Within GGA-PBEsol, Mn$_3$SeTe$_2$ [P$\bar{3}$m1] is found to have a net spin moment of 2.12 μB/atom.

In the lab, unstrained PbSnO3 (Fd-3m) shows a band gap of 2.8 eV (powder, UV-vis diffuse reflectance). PbSnO$_3$ [P4mm] (on the lattice of PbTiO3) was studied in GLLB-SC, where its calculated band-gap energy equals 3.60 eV.

Ta3NiC4 [Immm] was studied in PW91, where its density of electronic states g(E) within roughly 0.2 eV on either side of the Fermi level equals 0.404 states/eV per atom.

GaAl$_5$N$_6$ [P31m] (+1% biaxial strain in the (11-20) plane) was studied in HSE06@PBE, where its calculated band-gap energy equals 4.84 eV.

ordered Hf$_{0.25}$Zr$_{0.75}$S$_2$ [R$\bar{3}$m] was studied in GGA-PBEsol, where its V/N equals 18.4 A^3/atom.

antiperovskite Li3OF [Pm-3m] was studied in GGA-PBEsol, where its V/N equals 9.7 A^3/atom.

InCuNiSn [Pmn2$_1$] was studied in GGA-PBE, where its enthalpy of formation equals 0.06 eV/atom.

1T-PtSe2 [P-3m1] (+0.75% biaxial strain in the (0001) plane) was studied in PBE+D3(BJ), where its strain perpendicular to the (0001) plane equals -1.015 %.